DFT results

Q: What does r2SCAN+D4 give for Cu3O in P-31m (at 3 GPa)?
A: The electronic DOS in a window of about ±0.2 eV centered on the Fermi energy is 0.203 states/eV per atom.

Task: estimate the r2SCANh result for ordered Ge₀.₅Si₀.₅O₂ in Cmmm, #65 (ε_biax = -2% in the (001) plane).
Answer: computed Eg (direct) 5.314 eV

Q: What does DFT (LDA) give for Th2NSbO in P3m1?
A: The computed bandgap energy is 0.00 eV.

Task: estimate the AM05 result for CGeSi₁₀ in P3m1, #156 (biaxially strained by -3% in the (0001) plane, cell otherwise fixed).
Answer: strain energy per atom 24.96 meV per atom and average in-plane stress (σxx + σyy)/2 (tensile > 0) -7.615 GPa

Q: What does hybrid DFT (HSE06) give for HNaS in P2₁/m, #11 (remark: without LO-TO splitting)?
A: The maximum zone-center phonon frequency (no LO-TO splitting) is 2661 cm⁻¹.

Q: What does TPSSh give for half-Heusler PtSbSc in F4̄3m, #216 (biaxially strained by -3% in the (110) plane, cell otherwise fixed)?
A: The computed bandgap energy is 0.88 eV.

Task: estimate the hybrid DFT (HSE06) result for NiPdV₄ in Cmmm, #65 (ε_biax = -3% in the (001) plane).
Answer: electronic DOS in a window of about ±0.2 eV centered on the Fermi energy 0.702 states/eV per atom, strain energy per atom 11.07 meV per atom and average in-plane stress (σxx + σyy)/2 (tensile > 0) -4.222 GPa

Task: estimate the MACE-MPA-0 (machine-learned potential) result for Co₂Sb₂TaV in P4̄m2, #115.
Answer: lowest optical-branch frequency at the BZ center (negative for an imaginary mode) 96.52 cm⁻¹

Task: estimate the DFT (r2SCAN) result for AgHfZr in P4/nmm, #129.
Answer: electronic DOS in a window of about ±0.2 eV centered on the Fermi energy 0.978 states/eV per atom, orientationally averaged unscreened plasma frequency 3.996 eV, ħω_p,ab 4.110 eV, intraband plasma energy for polarisation parallel to the c axis 3.758 eV, ρ0λ averaged over transport directions 12.38 10⁻¹⁶ Ω m² and ρ0λ within the basal plane 10.68 10⁻¹⁶ Ω m²

Q: What does HSE12+SOC give for SeTa₂ in P4/nmm, #129?
A: The electronic DOS in a window of about ±0.2 eV centered on the Fermi energy is 0.383 states/eV per atom.

Task: estimate the DFT (r2SCAN) result for O₃SnTi in P2₁/m, #11 (remark: without LO-TO splitting).
Answer: maximum zone-center phonon frequency (no LO-TO splitting) 797 cm⁻¹
Experiment gives O3SnTi (R-3) a highest zone-centre phonon of 706 cm⁻¹ (powder, 300 K, Raman).

Q: What does hybrid DFT (HSE06) give for GeO₆Pt₂ in C2/m, #12?
A: The computed Eg (direct) is 3.624 eV.

Task: estimate the hybrid DFT (HSE06) result for BaCl₆MgTl₂ in R3̄, #148 (using the SrMgTl₂Cl₆ cell parameters).
Answer: computed bandgap energy 5.13 eV

Q: What does DFT (r2SCAN) give for CrB-type CaSi (remark: without LO-TO splitting)?
A: The maximum zone-center phonon frequency (no LO-TO splitting) is 379 cm⁻¹.
In the lab, CaSi (Cmcm) shows a highest zone-centre phonon of 355.9 cm⁻¹ (film, micro-Raman at room temperature).

Task: estimate the TM result for AsO₃Y in R3m, #160.
Answer: hole conductivity effective mass (directional harmonic mean) 2.284 m_0

Q: What does DFT (r2SCAN) give for NbCrN in P4/nmm (-2% uniaxial strain along [001])?
A: The average lateral strain is 0.354 %.